Computed values

Task: estimate the LC-ωPBE result for BaNb2O6 in P4/mmm.
Answer: calculated minimum direct band gap 8.420 eV
When BaNb2O6 (C2221) is measured, the band gap is 3.84 eV (powder, diffuse reflectance).

Q: What does PET-OMat-S (machine-learned potential) give for Cu3Sn4 in C2/m (+3.38% shear strain between [100] and [010])?
A: The softest optical mode frequency at q = 0 (negative if unstable) is 47.44 cm^-1.

Task: estimate the r2SCAN+D3(BJ) result for NbW2S4Te2 in Cm (at 1.5 GPa).
Answer: maximum first-shell bond length around tellurium 2.717 Å and volumetric change -3.154 %

Q: What does PET-OMat-S (machine-learned potential) give for La2Cu2GeZn in P-6m2?
A: The V/N is 22.2 Å³/atom.

Task: estimate the r²SCAN result for PbGe8Si3 in P3m1.
Answer: cell parameter a 4.022 Å, c-axis length 20.01 Å, density 5.168 g cm⁻³, avg. NN distance rNN 2.445 Å, minimum first-shell coordination distance d_min of Ge 2.397 Å and maximum first-shell bond length around germanium 2.713 Å

Task: estimate the GW (G0W0@r2SCAN) result for Li4HgP2 in R-3m.
Answer: calculated minimum direct band gap 2.484 eV

Q: What does GGA-PBEsol give for Bi2O2Se in I4/mmm (+1.5% shear strain between [001] and [110])?
A: The E_strain is 0.243 meV per atom and the tangential stress is 0.287 GPa.

Task: estimate the r²SCAN result for KRb3SeTe in R3m (remark: doubtful).
Answer: direction-averaged hole mass mh (harmonic mean) 2.751 m_0

Q: What does r²SCAN give for Al3N2P in Imm2 (+0.8% biaxial strain in the (001) plane)?
A: The softest optical mode frequency at q = 0 (negative if unstable) is 200.4 cm^-1.

Q: What does OFR2 give for CoPt in Pmma (remark: not the ground state; doubtful: it includes the strain energy of another functional's geometry)?
A: The heat of formation is -0.04 eV atom⁻¹.
In the lab, CoPt (P4/mmm) shows a formation enthalpy of -26.8 kJ/mol (ordered).

Q: What does PET-OMat-S (machine-learned potential) give for ZnZr3Ti2 in P4/mmm?
A: The heat of formation is -0.05 eV atom⁻¹.

Q: What does vdW-DF2 give for K2V2Br5Cl in Amm2 (remark: not the ground state)?
A: The magnetic moment per atom is 0.60 μ_B/atom.

Q: What does r²SCAN give for Y3LuCo4 in Cm (at 2.5 GPa) (remark: without LO-TO splitting)?
A: The highest optical phonon frequency at Γ is 278 cm^-1.

Task: estimate the PET-OMAD-S (machine-learned potential) result for Li2SnPbSe3 in Cm.
Answer: heat of formation -0.78 eV atom⁻¹

Task: estimate the HSE result for ZrSeTe in C2/m (remark: doubtful: it includes the strain energy of another functional's geometry).
Answer: heat of formation -1.31 eV atom⁻¹

Task: estimate the r²SCAN result for Au2In2Sb in P-3m1.
Answer: cell parameter a 4.464 Å, c-axis length 6.984 Å, density 10.27 g cm⁻³ and avg. NN distance rNN 2.812 Å